Calculated properties

Q: What does PBEsol give for Sn substituting for In (next to 1 P and 3 Sb) in In2PSb in R3m (25% Sn)?
A: The density of states within about 0.4 eV of the Fermi level is 0.328 states/eV per atom.

Q: What does PBEsol give for a (110) slab of GeNiSi in F-43m (9.9 Å film)?
A: The density of states within about 0.2 eV of the Fermi level is 0.355 states/eV per atom.

Task: estimate the PBE result for a (11-20) slab of Co2NiSi6 in P-3m1 (3.8 Å film).
Answer: work function 4.69 eV

Q: What does PBEsol give for a (100) slab of PtCuAl4 in I422 (6.1 Å film)?
A: The surface energy is 1.56 J/m².

Task: estimate the MS2 result for Ti2Pt2GeSi in Pmn2_1 (remark: doubtful: the average over energy may be far from the value at the Fermi level itself, and can even change the other way).
Answer: density of states within about 0.4 eV of the Fermi level 0.409 states/eV per atom

Q: What does LDA give for the (111) surface of cubic Ag2O in Pn-3m (5.4 Å film)?
A: The ionization energy is 5.80 eV.

Task: estimate the PBE result for a (110)-cut slab of HfCo (about 9 Å thick, with Fe for the outermost Hf).
Answer: theoretical band gap 0.00 eV

Q: What does LDA give for a 2D sheet of orthorhombic tin selenide in Pnma (3 layers)?
A: The theoretical band gap is 0.72 eV.
In experiments on SnSe (alpha phase monolayer, staggered black-phosphorus type, Pnma), the band gap is 2.12 eV (monolayer, film, 4.2 K, scanning tunneling spectroscopy).

Task: estimate the PET-MAD-S 1.6 (machine-learned potential) result for the Se_i[0] defect in HfSn2Se6 in C2/m (27-atom cell, from the pure elements) (remark: doubtful: it includes the strain energy of another functional's geometry).
Answer: formation energy 1.73 eV

Q: What does r2SCAN give for a (010)-cut slab of TiSi (titanium monosilicide) (about 7 Å thick, with Al for the outermost Si)?
A: The work function is 4.30 eV.

Task: estimate the r2SCAN+D3(BJ) result for a 2D sheet of FeOCl-type zirconium nitride iodide (1 layer).
Answer: electron affinity 4.42 eV

Q: What does PBEsol give for a neutral Sb vacancy in Mg3Sb2 in P-3m1 (45-atom cell, Sb-rich) (remark: doubtful)?
A: The formation energy is 2.21 eV.

Task: estimate the PBEsol result for a (010) slab of GaAlAs2 in Pmc2_1 (13.8 Å film).
Answer: mean distance to the nearest neighbour 2.438 Å, distance between the film's outermost nuclei 12.11 Å and shortest distance between two atoms 2.375 Å

Q: What does PBE0@PBE give for B3PAsSb in P3m1?
A: The theoretical smallest direct gap is 2.962 eV.

Q: What does PBEsol give for ZrTiSi4 in F222?
A: The volume is 15.1 Å³ per atom.

Task: estimate the r2SCAN+rVV10 result for a 2D sheet of 2H-molybdenum ditelluride (1 layer).
Answer: cleavage energy 0.36 J/m²

Q: What does PW91+U give for Li2Mn3NbO8 in C2/m?
A: The theoretical gap between filled and empty levels is 0.672 eV.

Task: estimate the PW91 result for a (100) slab of Ni3Fe in Pmmn (6.0 Å film).
Answer: magnetic moment 1.22 μB per atom

Q: What does LDA give for the V_As[0] defect in Ca2AsCl in P3m1 (36-atom cell) (remark: doubtful: a missing or small moment may come from starting with too little spin, or none)?
A: The net spin moment of the cell is 0.000 μB and the largest spin moment on one atom is 0.000 μB.

Q: What does PBE+D3 give for the (100) surface of Zn5SeTe4 in Imm2 (8.5 Å film) (remark: doubtful: it includes the strain energy of another functional's geometry)?
A: The surface energy is 0.49 J/m².

Task: estimate the HSE06@PBE result for a (100) slab of InGaN2 in Pmn2_1 (10.2 Å film).
Answer: electron affinity 4.55 eV

Task: estimate the PBE+D3(BJ) result for 1T-TaSe2 in P-3m1.
Answer: lattice constant a 3.441 Å, lattice constant c 6.155 Å, density 8.918 g/cm³, mean distance to the nearest neighbour 2.596 Å and mean distance from Se to its 3 nearest neighbours 2.596 Å
Experiment gives TaSe2 (P-3m1) a = 3.477, c = 6.263 Å (1T) and a density of 8.569 g/cm³ (1T).

Task: estimate the PBEsol result for a (001) slab of PbI2 (lead iodide) in P4_2/mnm (7.1 Å film).
Answer: surface energy 0.22 J/m²

Task: estimate the SevenNet-0 (machine-learned potential) result for the C_N defect in HfZrN2 in P-6m2 (1 in 18).
Answer: substitution energy 1.62 eV

Task: estimate the PBE+D4 result for a 2D sheet of InSbSe3 in R3m (2 layers).
Answer: cleavage energy 0.41 J/m²

Task: estimate the PBE result for the C_i[0] defect in Nb2SC MAX phase (32-atom cell).
Answer: density of states within about 0.4 eV of the Fermi level 0.406 states/eV per atom

Task: estimate the PET-MAD-S 1.6+D3(BJ) (machine-learned potential) result for the I_Se defect in CdI2-type tin diselenide (1 in 18).
Answer: substitution energy -0.30 eV

Q: What does PBEsol give for a (001) slab of PbCl2-type thorium disulfide in Pnma (17.1 Å film)?
A: The mean distance to the nearest neighbour is 2.775 Å, the distance between the film's outermost nuclei is 15.80 Å and the shortest distance between two atoms is 2.716 Å.

Task: estimate the HSE06+D3(BJ) result for a (100) slab of Cd4ZnS3Se2 in Imm2 (6.2 Å film).
Answer: theoretical band gap 2.75 eV

Task: estimate the PBEsol result for Mn substituting for Cu (next to 2 Ag, 6 Cu and 4 Pt) in PtAgCu2 in Pmm2 (12.5% Mn).
Answer: density of states within about 0.4 eV of the Fermi level 0.370 states/eV per atom, spin polarisation near the Fermi level 7.92 %, net spin moment of the cell 4.229 μB and largest spin moment on one atom 3.639 μB

Task: estimate the HSE06@PBE result for Cd3ZnTeSSe2 in Cm.
Answer: theoretical band gap 1.50 eV

Q: What does PBEsol give for the V_Al[0] defect in ScBi2AlO6 in R3 (40-atom cell)?
A: The largest spin moment on one atom is 0.046 μB.